PET-OMAD-S (machine-learned potential) run on cubic barium difluoride, starting from the CaF2 prototype finished: polycrystalline P-wave velocity = 4.320 km/s, shear sound speed (polycrystalline) = 2.108 km/s, Debye characteristic temperature from elastic data = 262.1 K; vs measured: longitudinal speed of sound 4.342 km/s (fluorite, 298 K, Hill average, pulse superposition), transverse speed of sound 2.284 km/s (fluorite, 298 K, Hill average, pulse superposition), Debye temperature 282 K (cubic)
HSE06 run on SrCaNi2Ag2Si4 [C222] finished: polycrystalline P-wave velocity = 5.415 km/s, shear sound speed (polycrystalline) = 2.965 km/s, Debye characteristic temperature from elastic data = 377.8 K
PBEsol run on rhombohedral K₂LiSb (potassium lithium antimonide) [R3m] (remark: doubtful: two programs disagree under PBEsol) finished: polycrystalline P-wave velocity = 2.994 km/s, shear sound speed (polycrystalline) = 1.808 km/s, Debye characteristic temperature from elastic data = 187.0 K
PBEsol run on monoclinic Ge₃Ni₂Ru₂SiSr₂ [C2] finished: polycrystalline P-wave velocity = 4.949 km/s, shear sound speed (polycrystalline) = 2.933 km/s, Debye characteristic temperature from elastic data = 371.1 K
PBEsol run on triclinic Al₄AsP₇Sr₆ [P1] finished: polycrystalline P-wave velocity = 5.262 km/s, shear sound speed (polycrystalline) = 3.009 km/s, Debye characteristic temperature from elastic data = 342.8 K
PET-MAD-S 1.6+D3(BJ) (machine-learned potential) run on cubic strontium yttrate [Fd-3m] finished: polycrystalline P-wave velocity = 5.983 km/s, shear sound speed (polycrystalline) = 2.958 km/s, Debye characteristic temperature from elastic data = 387.3 K; vs measured: SrY2O4 (Pnma): longitudinal speed of sound 6.175 km/s (polycrystal, 99% dense, ultrasonic pulse-echo), transverse speed of sound 3.479 km/s (polycrystal, 99% dense, ultrasonic pulse-echo), Debye temperature 471 K (polycrystal, from elastic constants, from room-temperature sound velocities, ultrasonic pulse-echo)
PBEsol run on monoclinic CaGeIn₂Si [C2/m] finished: polycrystalline P-wave velocity = 4.161 km/s, shear sound speed (polycrystalline) = 2.330 km/s, Debye characteristic temperature from elastic data = 267.7 K
PBEsol run on orthorhombic As₂CdIn₂P₂Si [Fmm2] finished: polycrystalline P-wave velocity = 4.708 km/s, shear sound speed (polycrystalline) = 2.545 km/s, Debye characteristic temperature from elastic data = 291.4 K
PBEsol run on Ru3Rh [Pm-3m] finished: polycrystalline P-wave velocity = 7.042 km/s, shear sound speed (polycrystalline) = 4.153 km/s, Debye characteristic temperature from elastic data = 577.1 K
PBEsol run on monoclinic As₂BiCd₃Sb₃Sn₃ [Cm] finished: polycrystalline P-wave velocity = 3.186 km/s, shear sound speed (polycrystalline) = 1.535 km/s, Debye characteristic temperature from elastic data = 161.2 K
PBEsol run on orthorhombic Ga₃Mo₃Nb₃Sc₂Ti [Cmm2] (remark: doubtful: it relaxed to a cell whose proportions differ from the given one's by over 8%) finished: polycrystalline P-wave velocity = 5.407 km/s, shear sound speed (polycrystalline) = 2.727 km/s, Debye characteristic temperature from elastic data = 357.1 K
PBEsol run on YCuIn [C2/m] finished: polycrystalline P-wave velocity = 4.287 km/s, shear sound speed (polycrystalline) = 2.276 km/s, Debye characteristic temperature from elastic data = 275.7 K
PBEsol run on orthorhombic AgBaCaIrN [Imma] finished: polycrystalline P-wave velocity = 4.047 km/s, shear sound speed (polycrystalline) = 2.218 km/s, Debye characteristic temperature from elastic data = 264.3 K
PBEsol run on Nb2Ni3Pt [C2] finished: polycrystalline P-wave velocity = 5.428 km/s, shear sound speed (polycrystalline) = 2.617 km/s, Debye characteristic temperature from elastic data = 368.4 K
PBEsol run on TaGeAs [P3212] finished: polycrystalline P-wave velocity = 4.880 km/s, shear sound speed (polycrystalline) = 2.707 km/s, Debye characteristic temperature from elastic data = 355.5 K
PBEsol run on tetragonal V-Fe compound VFe₂ [I4/mmm] (remark: doubtful) finished: polycrystalline P-wave velocity = 6.573 km/s, shear sound speed (polycrystalline) = 3.491 km/s, Debye characteristic temperature from elastic data = 515.9 K